Computed values

beta-boric oxide, P atom occupying an O lattice site (3-fold site), substituted fraction x = 1/18
functional: r2SCAN+D3(BJ)-ATM
computed maximum gap around the Fermi energy: 4.551 eV
computed E_LUMO − E_HOMO: 2.040 eV
expt.: undoped B2O3 (amorphous): optical gap = 7.2 eV (UV absorption edge)

CsSbF4 (cesium tetrafluoroantimonate) (space group C2), Cl atom occupying a F lattice site (1-fold site), substituted fraction x = 1/16
functional: DFT-PBEsol
computed maximum gap around the Fermi energy: 4.130 eV
computed E_LUMO − E_HOMO: 4.130 eV

theta-aluminium oxide, Pb atom occupying an Al lattice site (4-fold site), substituted fraction x = 1/16
functional: DFT (r2SCAN)
computed maximum gap around the Fermi energy: 2.710 eV
computed E_LUMO − E_HOMO: 0.446 eV
expt.: undoped Al2O3 (θ, C2/m): band gap = 7.4 eV

beta-germanium(IV) nitride (space group P63/m), Be atom occupying a Ge lattice site, substituted fraction x = 1/18
functional: hybrid DFT (HSE06)
computed maximum gap around the Fermi energy: 1.885 eV
computed E_LUMO − E_HOMO: 0.000 eV
total spin magnetic moment of the cell: 2 Bohr magnetons
maximum atom-resolved spin moment: 0.625 Bohr magnetons

InGa4AlP6 (space group Pmm2), neutral P vacancy (site 1 of 6), 24-site supercell
functional: hybrid DFT (HSE06)
computed maximum gap around the Fermi energy: 0.792 eV
computed E_LUMO − E_HOMO: 0.000 eV

pyrite-type platinum dinitride, Bi atom occupying a Pt lattice site, substituted fraction x = 1/8
functional: hybrid DFT (HSE06)
computed maximum gap around the Fermi energy: 0.831 eV
computed E_LUMO − E_HOMO: 0.279 eV
total spin magnetic moment of the cell: 0.996 Bohr magnetons
maximum atom-resolved spin moment: 0.101 Bohr magnetons

ordered Sc0.375Ga0.125Al0.5N (space group Cm), neutral N vacancy (site 2 of 8), 32-site supercell
functional: MS1
remark: doubtful
computed maximum gap around the Fermi energy: 0.934 eV

Mn3ZnF8 (space group C222), neutral F vacancy (site 3 of 3), 36-site supercell
functional: PBEsol+U
remark: not the ground state; doubtful
computed maximum gap around the Fermi energy: 1.155 eV

ilmenite-type CuVO3 (space group R-3), Sr atom occupying a vanadium lattice site, substituted fraction x = 1/8
functional: r2SCAN+D3(BJ)
computed maximum gap around the Fermi energy: 0.309 eV
computed E_LUMO − E_HOMO: 0.020 eV

FrTl3I4 (space group Cmmm), neutral Tl vacancy (site 1 of 2), 32-site supercell
functional: DFT-PBEsol
remark: doubtful: the moment doesn't fit the electron count, so bands are partly filled on this k-mesh
computed maximum gap around the Fermi energy: 2.251 eV
computed E_LUMO − E_HOMO: 0.000 eV

RhBiS (space group P213)
functional: hybrid DFT (HSE06)
computed maximum gap around the Fermi energy: 0.934 eV
computed E_LUMO − E_HOMO: 0.934 eV

Ag2InAsTe4 (space group I-4), P atom occupying an As lattice site, substituted fraction x = 1/4
functional: hybrid DFT (HSE06)
computed maximum gap around the Fermi energy: 0.908 eV
computed E_LUMO − E_HOMO: 0.908 eV

Ag2CdSiS4 (space group Pmn21), V substituting for Cd, 1 in 4
functional: hybrid DFT (HSE06)
computed maximum gap around the Fermi energy: 1.849 eV
computed E_LUMO − E_HOMO: 1.849 eV
total spin magnetic moment of the cell: 3 Bohr magnetons
maximum atom-resolved spin moment: 2.547 Bohr magnetons
expt.: undoped Ag2CdSiS4 (Pmn21): band gap = 2.56 eV (powder, diffuse reflectance)

tetragonal dibarium magnesium disilicate, Sn atom occupying a Si lattice site, substituted fraction x = 1/8
functional: hybrid DFT (HSE06)
computed maximum gap around the Fermi energy: 5.492 eV
computed E_LUMO − E_HOMO: 5.492 eV
expt.: Ba2MgSi2O7 (phase not stated): band gap = 7.44 eV (approximate, host of Eu-doped phosphor, photoluminescence excitation)

MgLa2GeO6 (space group R-3), Sb substituting for Ge, 1 in 7
functional: hybrid DFT (HSE06)
computed maximum gap around the Fermi energy: 4.192 eV
computed E_LUMO − E_HOMO: 1.302 eV
total spin magnetic moment of the cell: 1 Bohr magnetons
maximum atom-resolved spin moment: 0.229 Bohr magnetons

CdCN2 (cadmium carbodiimide) (space group R-3m)
functional: r2SCAN+rVV10
computed maximum gap around the Fermi energy: 2.771 eV
computed E_LUMO − E_HOMO: 2.771 eV